DFT results

We ran GGA-PBE on a two-dimensional (2D) nanosheet of SrSnO₂ (remark: doubtful) and found that its IP is 1.21 eV.

We ran LAK on the (112̄0) facet of rhombohedral ordered Sn₀.₂₅Si₀.₂₅Ge₀.₅ (R3m, rhombohedral) (4.2 Å film, hydrogen-capped) and found that its IP is 5.20 eV.

We ran r2SCAN meta-GGA on the (101̄0) facet of wurtzite mercury telluride (12.0 Å film) and found that its IP is 5.09 eV. In the lab, HgTe (F-43m) shows an ionisation energy of 5.5 eV (photoelectric threshold).

We ran DFT-LDA on Ga substituting for Ti in a sheet of ZrTiP2Cl2 (1 in 6) (remark: doubtful) and found that its IP is 6.20 eV.

When the (101) facet of tetragonal thallium indium diselenide (5.2 Å film) is calculated with DFT-LDA, the IP is 4.78 eV.

We ran GGA-PBEsol on the (100) facet of orthorhombic ordered In₀.₅Ga₀.₅P (Pmn2₁, orthorhombic) (8.0 Å film) and found that its IP is 5.31 eV.

When the (11-20) surface of alpha-GeTe (R3m) (10.6 Å film) is calculated with r2SCAN meta-GGA, the IP is 4.99 eV.

We ran r2SCAN meta-GGA on a film, in (112̄0) orientation, of ordered Sc₀.₅In₀.₅N (about 7 Å thick, with Y for the outermost Sc) and found that its IP is 4.25 eV.

We ran PBE0@PBE on the (100) surface of stishovite (SiO2) (P42/mnm) (8.5 Å film) and found that its IP is 10.43 eV. Experimentally, SiO2 (amorphous) has an ionisation energy of 9.4 eV.

We ran SCAN on a film, in (100) orientation, of In₃PAsSb (about 9 Å thick ({100} on the underlying tetragonal axes), with Bi for the outermost As) and found that its IP is 4.38 eV.

We ran r2SCAN+D4 on the (101̄0) facet of wurtzite silicon carbide (5.3 Å film, hydrogen-capped) and found that its IP is 5.25 eV.

We ran PBE0@PBE on the (110) surface of SnHfO4 (I41md) (4.8 Å film) and found that its IP is 9.40 eV.

When the (100) facet of orthorhombic Mg₅SSe₃Te (Imm2, orthorhombic) (4.3 Å film) is calculated with GGA-PBE, the IP is 5.68 eV.

We ran PW91 on a (100) film of HfO2 (about 7 Å thick) and found that its IP is 5.70 eV.

When Si substituting for C in a sheet of C (5.56% Si) is calculated with GGA-PBE (remark: doubtful), the IP is 4.08 eV.

We ran r2SCAN meta-GGA on the (111) facet of vacancy-ordered double perovskite cesium tellurium chloride (18.1 Å film) and found that its IP is 6.23 eV.

We ran GGA-PBEsol on the (112̄0) facet of trigonal ordered CdS₀.₅Se₀.₅ (P3m1, trigonal) (6.4 Å film) and found that its IP is 5.91 eV.

We ran r2SCAN meta-GGA on the (100) surface of RuSeTe (Pmn21) (9.8 Å film) and found that its IP is 5.03 eV.

We ran HSE06 hybrid DFT on a two-dimensional (2D) nanosheet of rhombohedral GaS (gallium(II) sulfide) (R3̄m, rhombohedral) (1 layer) and found that its IP is 6.85 eV. Measurements on GaS (P63/mmc) find an ionisation energy of 6.5 eV (ultraviolet photoemission in ultrahigh vacuum).

We ran GGA-PBE on the (100) facet of tetragonal Ga₂AlAs₂Sb (I4̄m2, tetragonal) (6.3 Å film) and found that its IP is 4.80 eV.

When neutral Sb_Se (next to 3 Sb) in a sheet of BiSbSe₃ (under +1.5% of biaxial strain in its plane, 35-atom cell) is calculated with HSE06 hybrid DFT (remark: doubtful), the IP is 5.99 eV.

When the (010) facet of monoclinic ordered Ge₀.₅Si₀.₅O₂ (Pc, monoclinic) (5.1 Å film) is calculated with PBE+D3, the IP is 8.25 eV.

We ran PBE+D3 on the (001) facet of rock-salt calcium selenide (11.8 Å film) and found that its IP is 4.91 eV.

We ran HSE06@PBE on the (010) facet of orthorhombic Ta₂O₅ (tantalum pentoxide) (Cmmm, orthorhombic) (19.5 Å film) and found that its IP is 6.82 eV.

When a two-dimensional (2D) nanosheet of Mo₂Se₂STe is calculated with LAK, the IP is 5.38 eV.

When the (11-20) surface of Mg2Zn2S3Se (P3m1) (9.9 Å film) is calculated with GGA-PBEsol, the IP is 5.86 eV.

We ran PBE+D3 on the (112̄0) facet of rhombohedral InGaPSb (R3m, rhombohedral) (6.4 Å film) and found that its IP is 4.92 eV.

When the (112̄0) facet of rhombohedral MgZrN₂ (R3̄m, rhombohedral) (8.0 Å film) is calculated with rVV10, the IP is 4.05 eV.

We ran WC on the (112̄0) facet of trigonal AgBiAsI (P3m1, trigonal) (4.3 Å film) and found that its IP is 4.90 eV.

We ran HSE06@PBE on the (11-20) surface of CsSbF6 (R-3) (12.2 Å film) and found that its IP is 11.31 eV.

We ran revTPSS on the (112̄0) facet of trigonal Sn₃Se₂Te (P3̄m1, trigonal) (4.4 Å film) and found that its IP is 4.75 eV.

We ran GGA-PBE on the (112̄0) facet of trigonal ordered HgS₀.₅Se₀.₅ (P3m1, trigonal) (4.3 Å film) and found that its IP is 5.62 eV.